How well do first-principles methods describe sodalite-type Mg4P6N12S?

Volume
- lab: 12.37 Å³/atom (diffraction)
- calculated, Hartree-Fock: 12.29 Å³/atom
- calculated, MACE-MPA-0 (machine-learned potential): 12.35 Å³/atom
- calculated, HSE06: 12.34 Å³/atom
- calculated, PBEsol: 12.44 Å³/atom
- calculated, r2SCAN: 12.36 Å³/atom
- calculated, LDA: 12.26 Å³/atom
- calculated, r2SCAN+D4: 12.25 Å³/atom
- calculated, MS1: 12.38 Å³/atom

Lattice constant a
- lab: 8.286 Å (diffraction)
- calculated, r2SCAN: 8.285 Å